DFT results

K4H3F (I4/mmm) by PET-MAD-S 1.6 (machine-learned potential) → volume 21.1 Å³/atom
CdGa2 (I41/amd) by DFT (PBEsol) → volume 19.8 Å³/atom
MoPt3 (Pmmn), -1.6% biaxial strain in the (100) plane by DFT (r2SCAN) → volume 14.9 Å³/atom
MgYScAu2 (I-4m2) by DFT (PBEsol) → volume 21.7 Å³/atom
Ge2N2O (Cmc21) by DFT (r2SCAN) → volume 13.8 Å³/atom; vs measured: volume 13.68 Å³/atom (diffraction)
TiW2C2 (Immm) by GAM → volume 11.5 Å³/atom
Sc5InN6 (Pmmm) by hybrid DFT (HSE06) → volume 11.5 Å³/atom
Ga5AlN4P2 (P3m1) by DFT (PBEsol) → volume 13.9 Å³/atom
LuAgSn (P63mc) by DFT (r2SCAN) → volume 22.8 Å³/atom
IrGe (P213) by optB88-vdW → volume 15.3 Å³/atom; vs measured: IrGe (Pnma): volume 15.37 Å³/atom (diffraction)
In4BP4As (I-4m2), at 1 GPa by hybrid DFT (HSE06) → volume 22.7 Å³/atom
HgMg3S2Se2 (Pmm2) by MACE-MPA-0 (machine-learned potential) → volume 26.2 Å³/atom
H2InBr5 (P1) by PET-OMat-S+D3(BJ) (machine-learned potential) → volume 28.8 Å³/atom
TaNbVN3 (Cm) by DFT (PBEsol) → volume 10.0 Å³/atom
CsRb2At3 (P-3m1), +1% biaxial strain in the (0001) plane by MS0 → volume 58.2 Å³/atom
Al4N2PAs (I-42m) by HISS → volume 15.0 Å³/atom
Sr2Si2AsP3 (C2) by DFT (PBEsol) → volume 22.9 Å³/atom
NaMg2AlTe4 (I-42m) by DFT (PBEsol) → volume 33.5 Å³/atom
W3V (Fm-3m) by DFT (r2SCAN) → volume 15.2 Å³/atom
WIr2Rh (Cmcm) by PET-OMat-S (machine-learned potential) → volume 14.6 Å³/atom
Ba4Po3Te (Pm-3m) by DFT (PBEsol) → volume 43.8 Å³/atom
BaCaPd2Al4 (Amm2) by hybrid DFT (HSE06) → volume 22.5 Å³/atom
Ge4RuP4 (P1) by PET-MAD-S 1.6 (machine-learned potential) → volume 18.3 Å³/atom
Ca2In3Sn (Cm) by DFT (PBEsol) → volume 26.8 Å³/atom
SrMg2La (P4/mmm) by DFT (PBEsol) → volume 32.4 Å³/atom
NiIr3Co4 (C222) by DFT (PBEsol) → volume 11.8 Å³/atom
bismuth antimonate (Cmc21) by AM05 → volume 13.4 Å³/atom; vs measured: BiSbO4 (C2/c): volume 12.86 Å³/atom (293 K, diffraction)
lithium hexafluorotantalate (Fm-3m) by PET-MAD-S 1.6 (machine-learned potential) → volume 14.9 Å³/atom
AgMn2InTe4 (I-42m), -0.75% biaxial strain in the (001) plane by hybrid DFT (HSE06) → volume 33.1 Å³/atom
ordered Ba0.5Sr0.5 (P63/mmc) by DFT (PBEsol) → volume 55.0 Å³/atom
AcLuTe3 (Cmcm) by DFT (PBEsol) → volume 32.9 Å³/atom
Mn3PdC (Pm-3m) by DFT (PBEsol) (remark: not the ground state) → volume 11.6 Å³/atom